Computed values

[SevenNet-l3i5 (machine-learned potential)] Al4PAs3 in Cm: volume = 23 Å³ per atom
[DFT-PBE] SnCP₂H₅I₃ in Amm2: volume = 27 Å³ per atom
[MACE-MPA-0 (machine-learned potential)] MgO₃Ti in Cm: volume = 10 Å³ per atom [measured: MgO3Ti (R-3): volume 10.25 Å³/atom (diffraction)]
[DFT (LDA)] Cd₂NbO₆Y in Fm3̄m: volume = 14 Å³ per atom
[DFT-r2SCAN] Cd₂HgMg₂Te₆Zn in P1, C2 ordering, 50% unlike pairs: volume = 34 Å³ per atom
[DFT-PBEsol] Ga₄PSb₃ in P4̄3m: volume = 26 Å³ per atom
[PET-MAD-S 1.6 (machine-learned potential)] Sn₂Sr in P4₃32: volume = 35 Å³ per atom
[SevenNet-l3i5 (machine-learned potential)] BMg₆Si₂ in P6̄2m: volume = 18 Å³ per atom